formula & symmetry & case & method & result & observed \\
\hline
PbAt$_2$ & No. 186 & - & hybrid DFT (HSE06) & computed E$_g$^dir 2.114 eV & - \\
Na$_2$MgSnSe$_4$ & No. 82 & at 2 GPa & DFT (PBEsol) & computed E$_g$^dir 1.513 eV & - \\
Al$_4$NP$_2$As & No. 115 & - & hybrid DFT (HSE06) & computed E$_g$^dir 1.663 eV; Voigt–Reuss–Hill shear modulus 55.66 GPa; E$_{VRH}$ 141.4 GPa; elastic stiffness constant C$_{11}$ 192.1 GPa; elastic stiffness constant C$_{12}$ 53.96 GPa; elastic stiffness constant C$_{13}$ 76.93 GPa & - \\
MgSc$_2$GeO$_6$ & No. 164 & - & M05-2X & computed E$_g$^dir 3.950 eV & - \\
Al3PSb2 & Imm2 & - & DFT (PBEsol) & computed E$_g$^dir 0.796 eV & - \\
ordered Cd$_{0.25}$Zn$_{0.25}$Hg$_{0.5}$S$_{0.25}$Te$_{0.75}$ & No. 38 & -2.4% biaxial strain in the (001) plane & DFT (r2SCAN) & computed E$_g$^dir 0.186 eV & - \\
GeBi$_4$Te$_7$ & No. 164 & -1.6% uniaxial strain along [11-20] & GW (G0W0 from PBEsol) & computed E$_g$^dir 0.815 eV & unstrained GeBi4Te7 (P-3m1): band gap = 0.21 eV (powder, temperature dependence of resistivity in the intrinsic region) \\
W2Se3Te & P-6m2 & - & TPSSh & computed E$_g$^dir 1.133 eV & - \\
ordered GaP$_{0.5}$As$_{0.5}$ & No. 166 & - & N12-SX & computed E$_g$^dir 1.854 eV & GaP0.5As0.5 (alloy, F-43m): smallest direct gap = 2.04 eV (polycrystal, 1e+17 carriers per cm³, 300 K, electroreflectance) \\
Sr$_2$Cu$_2$MgO$_2$Se$_2$ & No. 139 & - & MN15 & computed E$_g$^dir 4.117 eV & - \\
LaTeBr & No. 129 & on the lattice of LaTeCl & hybrid DFT (HSE06) & computed E$_g$^dir 0.879 eV & - \\
Cu$_2$ZnI$_4$ & No. 121 & - & GW (G0W0 from r2SCAN) & computed E$_g$^dir 2.881 eV & Cu2ZnI4 (I-42m): band gap = 3.1 eV (film, optical absorption) \\
NaSnAs & P63mc & - & HSE06+D3(BJ) & computed E$_g$^dir 1.034 eV & smallest direct gap = 0.76 eV (powder, diffuse reflectance) \\
GaBP$_2$ & No. 115 & +1% uniaxial strain along [001] & MN12-SX & computed E$_g$^dir 1.518 eV & - \\
GaAl$_2$PAs$_2$ & No. 119 & +2% uniaxial strain along [001], other dimensions held & hybrid DFT (HSE06) & computed E$_g$^dir 2.217 eV & - \\
MgYGaO$_4$ & No. 74 & - & GW (G0W0 from HSE06) & computed E$_g$^dir 5.218 eV & - \\
Sc$_2$GaN$_3$ & No. 139 & +1% biaxial strain in the (001) plane & hybrid DFT (HSE06) & computed E$_g$^dir 1.590 eV; E$_{strain}$ 2.431 meV atom⁻¹; mean in-plane stress σ$_∥$ (positive = tensile) 3.544 GPa & - \\
Cs2ZrCl6 & P-3m1 & +0.5% uniaxial strain along [1-100] & MS1 & computed E$_g$^dir 4.204 eV & Cs2ZrCl6 (Fm-3m): optical gap = 4.77 eV (nanostructure, UV-visible absorption onset) \\
AlSb$_2$O$_4$Br & No. 123 & - & hybrid DFT (HSE06) & computed E$_g$^dir 2.582 eV; median ħω of optical transitions 7.055 eV & - \\
Ba$_2$Bi$_2$O$_5$ & No. 14 & - & DSH & computed E$_g$^dir 3.904 eV & - \\
CdPb$_4$Te$_5$ & No. 139 & - & HSEsol & computed E$_g$^dir 1.243 eV; m$_h$* (harmonic average over directions) 0.143 mₑ & - \\
CsCuTe & P63/mmc & - & DFT (LDA) & computed E$_g$^dir 0.365 eV & - \\
CdSbO$_2$F & No. 11 & +0.5% biaxial strain in the (100) plane & HSE06+D3(BJ) & computed E$_g$^dir 3.243 eV; E$_{strain}$ 0.341 meV atom⁻¹; mean in-plane stress σ$_∥$ (positive = tensile) 0.728 GPa & - \\
HgZnSeS & Cc & +1.2% uniaxial strain along [010] & TASK & computed E$_g$^dir 1.362 eV & - \\